DFT-PBEsol predicts that Li-site Mg (Mg_Li) in CsLiHgSe2 [I-4m2, tetragonal] (1 in every 5 substituted) has a calculated widest band gap in the vicinity of the Fermi level of 0.844 eV and a calculated energy gap between occupied and unoccupied states of 0.000 eV.
HISS gives In-site Zn (Zn_In) in wolframite-type indium vanadate (1 in every 4 substituted) a calculated widest band gap in the vicinity of the Fermi level of 2.245 eV, a calculated energy gap between occupied and unoccupied states of 0.612 eV, a total spin moment per cell of 1 μB and a largest on-site spin moment of 0.461 μB.
DD-RSH-CAM gives HfTi2GeO8 [Pm, monoclinic] a calculated widest band gap in the vicinity of the Fermi level of 6.561 eV and a calculated energy gap between occupied and unoccupied states of 6.561 eV.
B1WC predicts that FrPbF3 [R3c, rhombohedral] has a calculated widest band gap in the vicinity of the Fermi level of 4.265 eV and a calculated energy gap between occupied and unoccupied states of 4.265 eV.
DFT-HSE06 gives ScIn6GaN8 [C2/m, monoclinic] a calculated widest band gap in the vicinity of the Fermi level of 1.304 eV and a calculated energy gap between occupied and unoccupied states of 1.304 eV.
DFT-HSE06 predicts that Mo-site La (La_Mo) in wolframite-type nickel molybdate (1 in every 4 substituted) (remark: not the ground state) has a calculated widest band gap in the vicinity of the Fermi level of 1.293 eV, a calculated energy gap between occupied and unoccupied states of 1.293 eV, a total spin moment per cell of 5 μB and a largest on-site spin moment of 1.728 μB. In experiments on undoped NiMoO4 (P2/c), the band gap is 1.7 eV (polycrystal, 295 K, optical reflectance edge).
r2SCAN+D3(BJ)-ATM gives CaGeO3 wollastonite [P-1] a calculated widest band gap in the vicinity of the Fermi level of 4.303 eV and a calculated energy gap between occupied and unoccupied states of 4.303 eV.
HSEsol predicts that a 2D sheet of AsSeCl has a calculated widest band gap in the vicinity of the Fermi level of 2.168 eV and a calculated energy gap between occupied and unoccupied states of 2.168 eV.
r2SCAN+rVV10 predicts that a neutral O self-interstitial (O_i) in FeAs2O [Pmc2_1, orthorhombic] (32-site supercell) has a calculated widest band gap in the vicinity of the Fermi level of 0.327 eV and a calculated energy gap between occupied and unoccupied states of 0.327 eV.
DFT-HSE06 predicts that a neutral C antisite on the Si site (C_Si) (next to 1 C) in Si3CGe2 [C222_1, orthorhombic] (24-site supercell) has a calculated widest band gap in the vicinity of the Fermi level of 0.852 eV and a calculated energy gap between occupied and unoccupied states of 0.852 eV.
PBE0 predicts that Hg10SSeTe8 [P1, triclinic] (remark: doubtful: the k-mesh, or the interpolation on it, may be too coarse) has a calculated widest band gap in the vicinity of the Fermi level of 0.518 eV and a calculated energy gap between occupied and unoccupied states of 0.518 eV.
DFT-HSE06 gives Zn6SeTe5 [Pm, monoclinic] a calculated widest band gap in the vicinity of the Fermi level of 1.914 eV and a calculated energy gap between occupied and unoccupied states of 1.914 eV.